First-principles data

crystal & space group & system & theory & remark & result & expt. \\
\hline
Ag3Au3O4 & R-3m & - & PBEsol & - & DOS near E_F (about ±0.4 eV) 0.483 states/eV per atom; G_Hill 11.85 GPa; VRH Young's modulus 33.37 GPa; elastic constant C11 85.30 GPa; elastic constant C12 65.16 GPa; elastic constant C13 41.38 GPa & - \\
orthorhombic TaW3Si8 & Pmmm, No. 47 & - & HSE12s & - & DOS near E_F (about ±0.4 eV) 0.171 states/eV per atom & - \\
Nb6C2ON3 & Cm & +2.4% biaxial strain in the (001) plane, other dimensions held & r2SCAN & - & DOS near E_F (about ±0.4 eV) 0.153 states/eV per atom; strain energy E_s 26.68 meV atom⁻¹; avg. in-plane stress (+ = tension) 14.41 GPa & - \\
monoclinic BaYZn4 & C2/m, No. 12 & - & PBEsol & - & DOS near E_F (about ±0.4 eV) 0.763 states/eV per atom & - \\
AuZn & Pmma & - & PBEsol & - & DOS near E_F (about ±0.4 eV) 0.235 states/eV per atom; largest normal-mode wavenumber at the simulation cell's Brillouin-zone center 176.8 cm⁻¹ & - \\
trigonal Ta2TiSi3C6 & P3m1, No. 156 & sheared by +3.6% between the [0001] and [11-20] axes & LDA & - & DOS near E_F (about ±0.4 eV) 0.317 states/eV per atom & - \\
tetragonal Hf8CuRuRh2 & I4/mmm, No. 139 & - & SOGGA11 & - & DOS near E_F (about ±0.4 eV) 0.840 states/eV per atom & - \\
tetragonal manganese diantimonide & I4/mcm, No. 140 & - & rev-vdW-DF2 & - & DOS near E_F (about ±0.4 eV) 0.641 states/eV per atom; spin polarization around the Fermi energy -6.96 %; maximum spin magnetic moment on a single atom 2.865 Bohr magnetons & MnSb2 (Pnnm): ordered moment = 2.7 μB (for Mn, 4 K, powder neutron diffraction) \\
Cu2Pb3GeAs6 & P1 & - & PBEsol & - & DOS near E_F (about ±0.4 eV) 0.251 states/eV per atom; largest normal-mode wavenumber at the simulation cell's Brillouin-zone center 248.4 cm⁻¹; enthalpy of mixing ΔH_mix from the Cc end members CuGe2As3 and CuPb2As3 11.13 meV atom⁻¹ & - \\
Na2N2Cl & C2/m & - & LDA & - & DOS near E_F (about ±0.4 eV) 0.414 states/eV per atom & - \\
LaEuPd6Au4 & Immm & - & HSE06 & - & DOS near E_F (about ±0.4 eV) 0.303 states/eV per atom; spin polarization around the Fermi energy 10.96 %; maximum spin magnetic moment on a single atom 6.952 Bohr magnetons & - \\
monoclinic Y3LuB4 & Cm, No. 8 & - & WC & - & DOS near E_F (about ±0.4 eV) 0.652 states/eV per atom & - \\
rhombohedral ZrTi3Mo6Cr2 & R3m, No. 160 & - & LDA & - & DOS near E_F (about ±0.4 eV) 0.740 states/eV per atom & - \\
monoclinic Ba2SrPd6Sn3 & C2/m, No. 12 & - & optB88-vdW & - & DOS near E_F (about ±0.4 eV) 0.557 states/eV per atom & - \\
orthorhombic Pd2Cd5Au & Cmmm, No. 65 & - & WC & - & DOS near E_F (about ±0.4 eV) 0.336 states/eV per atom & - \\
trigonal HfTi2Ir9 & P-3m1, No. 164 & - & WC & - & DOS near E_F (about ±0.4 eV) 0.716 states/eV per atom & - \\
tetragonal Ti2VBi & P4/mmm, No. 123 & - & HSE06 & - & DOS near E_F (about ±0.4 eV) 0.651 states/eV per atom & - \\
trigonal In6N3PAs2 & P31m, No. 157 & - & HSE06 & - & DOS near E_F (about ±0.4 eV) 0.098 states/eV per atom & - \\
tetragonal MnFeZnAl3 & I4/mmm, No. 139 & - & PBEsol & - & DOS near E_F (about ±0.4 eV) 0.743 states/eV per atom; spin polarization around the Fermi energy -52.54 %; G_Hill 67.70 GPa; VRH Young's modulus 174.5 GPa; elastic constant C11 267.2 GPa; elastic constant C12 57.97 GPa & - \\
orthorhombic germanium(IV) selenide & Pbcn, No. 60 & - & SG4 & doubtful: it relaxed to a cell whose proportions differ from the given one's by over 8% & DOS near E_F (about ±0.4 eV) 0.193 states/eV per atom & - \\
monoclinic SrTaP2O8 & C2/m, No. 12 & +2% biaxial (001) strain at constant perpendicular cell length & r2SCAN & - & DOS near E_F (about ±0.4 eV) 0.304 states/eV per atom; strain energy E_s 5.964 meV atom⁻¹; avg. in-plane stress (+ = tension) 3.383 GPa & - \\
orthorhombic CaTl2Te4 & Cccm, No. 66 & in the unit cell of CaIn2Te4 & AM05 & - & DOS near E_F (about ±0.4 eV) 0.227 states/eV per atom & - \\
cubic Zn3CuO4 & Pm-3m, No. 221 & - & HSE06+D3(BJ) & - & DOS near E_F (about ±0.4 eV) 0.143 states/eV per atom; G_Hill 63.16 GPa; VRH Young's modulus 171.7 GPa; largest normal-mode wavenumber at the simulation cell's Brillouin-zone center 499.5 cm⁻¹; Voigt-Reuss-Hill Poisson ratio ν_VRH 0.359; longitudinal sound speed in the polycrystalline material 6.333 km s⁻¹ & - \\
orthorhombic Co2PtNiAlSi & I212121, No. 24 & (100) in-plane biaxial strain of -0.5% & LAK & - & DOS near E_F (about ±0.4 eV) 0.752 states/eV per atom & - \\